Simulation summary

We ran EAM (force field) on orthorhombic MoW (#65) and found that its energy per atom referenced to the P21/m structure is 0.75 meV per atom.
We ran PBE on SnSi7C8 (P3m1) and found that its directionally averaged hole effective mass (harmonic mean) is 0.618 mₑ.
When Cs2YAgF6 (Fm-3m) (+3% biaxial strain in the (110) plane) is calculated with r²SCAN, the electron band mass is 0.55 mₑ.
We ran PBE+U on EuNbF7 (P21/m) and found that its E_form is -3.7 eV atom⁻¹.
When half-Heusler CoSbTi (at 4 GPa) is calculated with rev-vdW-DF2, the calculated direct band gap is 1.785 eV.
We ran PBE on Ruddlesden-Popper Ba2O4Zr (#139) and found that its crystallographic density Dx is 5.861 g/cm^3, its ⟨dNN⟩ is 2.280 angstrom, its lattice constant a is 4.229 angstrom, its c-axis lattice parameter is 13.62 angstrom and its average nearest-neighbor distance at the 6-coordinate Zr site is 2.120 angstrom. Experiment gives it a = 4.205, c = 13.587 Å (diffraction).
We ran SevenNet-0+D3(BJ) (machine-learned potential) on monoclinic N2OSiTi (#9) (remark: without LO-TO splitting) and found that its highest-frequency Γ mode without LO–TO splitting is 914 cm-1.
We ran PBEsol on orthorhombic AlInNSb (#25) (at the lattice parameters of GaAlNSb) and found that its density of electronic states g(E) within roughly 0.2 eV on either side of the Fermi level is 0.284 states/eV per atom.